Simulation summary

At the HSE06+D3(BJ) level, CoAsO4 [No. 12] (pressure: 2 GPa) shows a volume per atom of 9.7 Å3/atom.
According to SevenNet-0 (machine-learned potential), hexagonal Gd2O2S has a volume per atom of 17.4 Å3/atom. In experiments on it, the volume is 17.15 Å³/atom (293 K, diffraction).
According to PBEsol, Al4BP4Sb [No. 160] (pressure: 3 GPa) has a volume per atom of 19.4 Å3/atom.
According to PBEsol, Al3In2As5 [No. 119] has a volume per atom of 24.8 Å3/atom.
At the PBEsol level, Pd4S [No. 114] (+1% strain applied along the [110] axis) shows a volume per atom of 14.5 Å3/atom.
According to PBEsol, HgTa5 [No. 123] has a volume per atom of 18.1 Å3/atom.
At the PBEsol level, MgHfSb [P4/nmm] shows a volume per atom of 22.2 Å3/atom.
According to r²SCAN, Rh3Ta4 [No. 191] has a volume per atom of 16.2 Å3/atom.
At the PBEsol level, rhombohedral GeSe [No. 160] shows a volume per atom of 21.9 Å3/atom. Experimentally, GeSe (Pnma) has a volume of 22.91 Å³/atom (diffraction).
At the PBEsol level, Hf3BN2 [No. 71] ((001) biaxial strain, ε = -1.5%) shows a volume per atom of 11.8 Å3/atom.
According to HSE06, Ga2In2AsSb3 [No. 115] has a volume per atom of 30.3 Å3/atom.
At the LDA level, CsScTe2 [C2/c] shows a volume per atom of 41.0 Å3/atom.
At the r²SCAN level, Pb2CdMgSb4 [No. 82] shows a volume per atom of 36.5 Å3/atom.
According to WC, BiAlNaH [No. 186] has a volume per atom of 23.5 Å3/atom.
According to PBEsol, SnLaO [No. 129] has a volume per atom of 22.7 Å3/atom.
According to PBEsol, Al5AsSb4 [R3m] (at 3 GPa) has a volume per atom of 26.6 Å3/atom.
At the HSE06 level, Al2Ga2In2Sb5As [No. 1] shows a volume per atom of 29.8 Å3/atom.
According to PBEsol, BiTaNa2O6 [No. 146] ((10-10) biaxial strain, ε = +1.6%) has a volume per atom of 12.7 Å3/atom.
According to PET-OMAD-S (machine-learned potential), LaY2NC2 [P-3m1] (+2% biaxial strain in the (0001) plane) has a volume per atom of 17.0 Å3/atom.
According to r²SCAN, SrAl2O4 [P21/m] has a volume per atom of 11.1 Å3/atom. When SrAl2O4 (P21) is measured, the volume is 13.71 Å³/atom (diffraction).
According to r²SCAN, Sn2SiGe [No. 44] has a volume per atom of 27.9 Å3/atom.
According to SevenNet-l3i5+D3(BJ) (machine-learned potential), InBN2 [P-4m2] (+1.5% uniaxial strain along [001]) has a volume per atom of 10.2 Å3/atom.
At the optB88-vdW level, Au4SiP [R-3m] shows a volume per atom of 18.9 Å3/atom.
According to TM, Pt3Ru6NbTa2 [No. 12] (pressure: 8 GPa) has a volume per atom of 14.3 Å3/atom.